At the r²SCAN level, tetragonal SrAl2SnO6 (I-42m) shows a density of 5.730 g cm⁻³, a mean distance to the closest neighbouring atom of 1.981 angstrom, a lattice parameter a of 5.282 angstrom, a lattice constant c of 7.402 angstrom and a mean bond length between the Sn site and its 4 nearest neighbours of 2.099 angstrom.

According to r²SCAN, rhombohedral K6NbVSe8 (R3) has a density of 3.277 g cm⁻³, a mean distance to the closest neighbouring atom of 2.708 angstrom, a lattice parameter a of 11.69 angstrom, a lattice constant c of 12.98 angstrom and a mean bond length between the V site and its 4 nearest neighbours of 2.291 angstrom.

At the PBEsol level, CaCl2-type CaBr2 (Pnnm) shows a density of 3.458 g cm⁻³, a mean distance to the closest neighbouring atom of 2.870 angstrom, a lattice parameter a of 6.511 angstrom, a lattice parameter b of 6.852 angstrom, a lattice constant c of 4.303 angstrom and a mean bond length between the Br site and its 3 nearest neighbours of 2.877 angstrom. Experimentally, it has a density of 3.353 g/cm³ (orthorhombic, 298 K) and a = 6.584, b = 6.871, c = 4.342 Å (diffraction, on the paper's own axes).

At the PBEsol level, cubic rhenium trioxide (Pm-3m) (uniaxial strain ε = +2% along [001]) shows a density of 7.152 g cm⁻³, a mean distance to the closest neighbouring atom of 1.891 angstrom, a shortest bond length from Re to its first coordination sphere of 1.881 angstrom, a longest center-to-vertex distance in the Re coordination polyhedron of 1.921 angstrom and a ⟨ε_⊥⟩ of -0.156 %. In experiments on unstrained ReO3 (Pm-3m), the density is 7.43 g/cm³.

At the PBE level, tetragonal Sm2TiAlO6 (P4/mmm) shows a density of 6.847 g cm⁻³, a mean distance to the closest neighbouring atom of 2.059 angstrom, a lattice parameter a of 3.861 angstrom, a lattice constant c of 7.670 angstrom and a mean bond length between the Sm site and its 12 nearest neighbours of 2.726 angstrom.

According to PBE, rhombohedral Ca2TiSnO6 (R3m) has a density of 4.465 g cm⁻³, a mean distance to the closest neighbouring atom of 2.054 angstrom, a lattice parameter a of 5.612 angstrom and a lattice constant c of 14.02 angstrom.

According to PBEsol, orthorhombic Mg7HgSe6Te2 (Amm2) has a density of 4.058 g cm⁻³, a mean distance to the closest neighbouring atom of 2.602 angstrom, a lattice parameter a of 4.317 angstrom, a lattice parameter b of 17.26 angstrom, a lattice constant c of 12.08 angstrom and a mean bond length between the Mg site and its 4 nearest neighbours of 2.632 angstrom.

According to PBE, orthorhombic SnPb7 (Pmm2) has a density of 7.558 g cm⁻³, a mean distance to the closest neighbouring atom of 3.016 angstrom, a lattice parameter a of 4.944 angstrom, a lattice parameter b of 9.905 angstrom, a lattice constant c of 7.040 angstrom and a mean bond length between the Pb site and its 4 nearest neighbours of 3.044 angstrom.